Computed values

- NiPd6Ga [P4/mmm]: r2SCAN net magnetic moment μ 0.00 Bohr magnetons per atom
- orthorhombic MoFeCsO5 [No. 62]: r2SCAN net magnetic moment μ 0.00 Bohr magnetons per atom
- rhombohedral InZnSbPo [No. 160]: r2SCAN+rVV10 cell volume per atom 32.7 Å3/atom
- trigonal CoBr2 [No. 164]: HSE06 theoretical band gap Eg 3.50 eV [measured: CoBr2 (P-3m1): band gap = 3.0 eV (film, 1 layer, scanning tunnelling spectroscopy)]
- Co3Al [P4/mmm]: r2SCAN G-modulus 98 GPa, Young's modulus E 249 GPa
- triclinic GeN [No. 2]: r2SCAN crystallographic density Dx 5.29 g/cc, energy relative to competing phases 90 meV atom⁻¹, cohesive energy of the solid 4.39 eV/atom
- monoclinic Au2SbO3 [No. 12]: r2SCAN+rVV10 enthalpy of formation -0.83 eV/atom
- Ti2Ge2O5 [P-4m2]: r2SCAN+U crystallographic density Dx 4.54 g/cc, energy relative to competing phases 43 meV atom⁻¹, electronic density of states at the Fermi level N(EF) 0.02 per eV per atom
- orthorhombic MoBi2O5 [No. 29]: r2SCAN+rVV10 maximum magnetic moment on an individual atom 0.25 μ_B, magnetization 0.00 T, Fermi-level spin polarization magnitude 0.00 %, energy change from FM to the most stable non-FM ordering -26 meV per magnetic atom
- orthorhombic Sc3CuO6 [No. 74]: PET-MAD, harmonic, on a structure that the potential relaxed and DFT didn't frequency of the softest zone-centre optic mode with a machine-learning interatomic potential (negative when imaginary) 120 cm-1, highest zone-centre mode wavenumber from an ML force field neglecting LO/TO splitting 711 cm-1, lowest phonon frequency at cell-doubling wavevectors from a machine-learning potential (negative if imaginary) 58 cm-1, MLIP minimum phonon frequency ω_min (negative if imaginary, otherwise 0) 0 cm-1, highest phonon wavenumber calculated with a machine-learning force field 759 cm-1, ⟨ωph⟩ (ML potential) 370 cm-1
- tetragonal PdIrMn2 [No. 123]: r2SCAN cell volume per atom 14.2 Å3/atom
- millerite (NiS): r2SCAN G-modulus 65 GPa, Young's modulus E 150 GPa
- trigonal Fe7Nb4Si [No. 164]: r2SCAN+rVV10 cell volume per atom 13.4 Å3/atom
- monoclinic Nb2Pd3Ni3Li4O16 [No. 12]: r2SCAN+U cell volume per atom 10.5 Å3/atom
- Au2RuTe3 [Pca21]: r2SCAN+rVV10 enthalpy of formation -0.08 eV/atom
- orthorhombic ScZn2LiS4 [No. 31]: r2SCAN+rVV10 bulk modulus B 58 GPa